Crystal	Symmetry	Case	Theory	Remark	Result	experimental value
ordered Zr₀.₅Ti₀.₅Al₃	P4/mmm	-	PBEsol	-	incompressibility 110 GPa	-
ZrO	Fm-3m	on the lattice of ZrC	PBEsol	-	near-Fermi-level density of states (DOS, window half-width ≈ 0.2 eV) 0.525 states/eV per atom; avg. Fermi velocity v_F 7.141 10⁵ m/s	-
Ca2ScTaO6	P4/mmm	-	r2SCAN+D3(BJ)-ATM	doubtful	hole effective mass m_h* harmonically averaged over directions 0.776 m0	-
Li1 Lu1 S1 Te1	P3m1	-	MACE-MPA-0 (machine-learned potential)	-	formation energy from the elements -1.55 eV/atom	-
Ca3 Na3 P2 Sb1	P6̄2m	-	PET-OMat-S (machine-learned potential)	-	volume 25.0 Å3/atom	-
Mo3 Pd1 Se8	R3̄	-	r²SCAN	-	near-Fermi-level density of states (DOS, window half-width ≈ 0.4 eV) 0.299 states/eV per atom; degree of spin polarisation around E_F -45.98 %; maximum spin magnetic moment on a single atom 1.631 μ_B	-
Ga2 N4 Sc1 Y1	P4mm	-	LC-ωPBE	-	calculated direct band gap 6.421 eV	-
Co2 La2 Pb1 Si1	P4mm	-	MACE-MPA-0 (machine-learned potential)	-	minimum optical phonon frequency ω_min at the Γ point (imaginary modes negative) 63.03 cm-1	-
Al1 B2 Ga1 Sb4	Pmm2	(001) plane strained biaxially by +1%	PET-OMat-S (machine-learned potential)	-	energy relative to the unstrained structure 1.504 meV/atom; mean biaxial stress (tension positive) 1.005 GPa	-
bismuth scandate (BiScO₃)	R3c	-	LDA	-	calculated VBM–CBM gap 2.95 eV	-
lead monoxide (PbO)	Imm2	(001) plane strained biaxially by +1.6%	B1WC	-	calculated direct band gap 2.419 eV	unstrained PbO (P4/nmm): smallest direct gap = 2.84 eV (300 K, optical absorption)
La2 Rh2 Sb1	Immm	-	HISS+SOC	-	calculated VBM–CBM gap 0.00 eV	-
N6 Nb5 Ta1	R32	-	HSE06	doubtful: it includes the strain energy of another functional's geometry	formation energy from the elements -1.29 eV/atom	-
Ni1 Y2 Zn1	P4/mmm	-	PBEsol+DMFT	-	largest long-lived d-shell local moment in the paramagnetic state 0.078 μ_B; instantaneous d-shell moment (maximum over sites) 1.021 μ_B; quasiparticle mass enhancement factor m*/m_b 1.109	-
Mg1 Sc2 Zr1	P4/mmm	-	MACE-MPA-0 (machine-learned potential)	-	volume 23.4 Å3/atom	-
Cd1 F4 Rb2	I4/mmm	-	HSE12	-	minimum optical phonon frequency ω_min at the Γ point (imaginary modes negative) 50.70 cm-1	-
Au4AgIn	C2/m	-	r²SCAN	-	minimum optical phonon frequency ω_min at the Γ point (imaginary modes negative) 40.13 cm-1	-
VIrSb	F-43m	at 2.5 GPa	LDA (VWN)	-	near-Fermi-level density of states (DOS, window half-width ≈ 0.2 eV) 0.832 states/eV per atom; avg. Fermi velocity v_F 2.067 10⁵ m/s; degree of spin polarisation around E_F 90.11 %; maximum spin magnetic moment on a single atom 1.009 μ_B	-
ScIrCoIn	F-43m	-	r²SCAN	-	near-Fermi-level density of states (DOS, window half-width ≈ 0.2 eV) 0.362 states/eV per atom; avg. Fermi velocity v_F 2.865 10⁵ m/s	-
C4 Ge1 Si4 Sn1	P3m1	-	HSE06	-	volume 13.1 Å3/atom	-
C1 F3 Hf4	Pm3̄m	-	r²SCAN	-	formation energy from the elements -1.08 eV/atom	-
MoAs2	C2/m	-0.8% biaxial strain in the (001) plane	PET-MAD-S 1.6 (machine-learned potential)	-	minimum optical phonon frequency ω_min at the Γ point (imaginary modes negative) 140.1 cm-1	-
Ag1 Pt1 Ti1	P4/nmm	-	AM05	-	volume 15.8 Å3/atom	-
cesium calcium iodide (CsCaI₃)	Cmcm	in the unit cell of CsPbI₃	r²SCAN	without LO-TO splitting	top zone-centre optical mode 169 cm-1	-